First-principles data

Measurements on SnO2 (rutile, P42/mnm) find a band gap of 3.7 eV (0 K). We ran PBE+D3(BJ) on SnO$_2$ (P3$_1$21) and found that its calculated smallest direct gap is 1.859 eV.
We ran r2SCAN+rVV10 on BiSbSeTe$_2$ (C2/m) (remark: doubtful: the gap is so narrow that the bands may be crossed or inverted) and found that its calculated smallest direct gap is 0.096 eV.
When MgLiH$_3$ (11$\bar{2}$0) (R3c) (slab thickness = 5.0 Å) is calculated with HSE, the calculated smallest direct gap is 4.146 eV.
We ran HSE06@PBE on InI (010) (Cmcm) (slab thickness = 18.6 Å) and found that its calculated smallest direct gap is 2.059 eV.
We ran GGA-PBEsol on the (11-20) surface of InGaAl2Sb4 (R3m) (8.8 Å film) and found that its calculated smallest direct gap is 0.983 eV.
We ran GGA-PBE on GaScY$_2$N$_4$ (R3m) and found that its calculated smallest direct gap is 1.345 eV.
When the (10-10) surface of GaSc2N3 (P-3m1) (5.5 Å film) is calculated with GLLB-SC, the calculated smallest direct gap is 4.048 eV.
We ran PBE+D3 on the (100) surface of BaHCl (P4/nmm) (11.1 Å film) and found that its calculated smallest direct gap is 3.519 eV.
We ran HSE06@PBE on AlIn$_2$As$_3$ (11$\bar{2}$0) (P3m1) (slab thickness = 8.4 Å) and found that its calculated smallest direct gap is 1.745 eV.
Experiment gives WMoSe4 (alloy, P63/mmc) a smallest direct gap of 1.6 eV (80 K, reflectance). We ran HSE06@PBE on WMoSe4 (Pmmn) and found that its calculated smallest direct gap is 1.556 eV.
In the lab, bulk AlN (adamantine, P63mc) shows a band gap of 6.2 eV (300 K). We ran HSE06@PBE on the (10-10) surface of wurtzite AlN (P63mc) (10.8 Å film) and found that its calculated smallest direct gap is 3.967 eV.
When Al$_2$GaAs$_3$ (010) (Imm2) (slab thickness = 18.3 Å) is calculated with HSE06@PBE, the calculated smallest direct gap is 2.225 eV.
In the lab, bulk MgSe (zincblende, F-43m) shows a band gap of 4.0 eV. When the (110) surface of rock-salt MgSe (Fm-3m) (7.8 Å film) is calculated with GGA-PBE, the calculated smallest direct gap is 1.298 eV.
In experiments on BN (hexagonal (layered), P63/mmc), the smallest direct gap is 6.42 eV (film, 300 K, photocurrent excitation spectroscopy). We ran PBE0@PBE on the (10-10) surface of w-BN (P63mc) (13.3 Å film) and found that its calculated smallest direct gap is 6.981 eV.
When CaSrTe$_2$ (110) (P4/mmm) (slab thickness = 12.9 Å) is calculated with LAK, the calculated smallest direct gap is 2.351 eV.
Measurements on bulk Ga0.5In0.5As (alloy, F-43m) find a band gap of 0.75 eV. When the (11-20) surface of InGaAs2 (R3m) (10.6 Å film) is calculated with PBE+D3(BJ), the calculated smallest direct gap is 0.819 eV.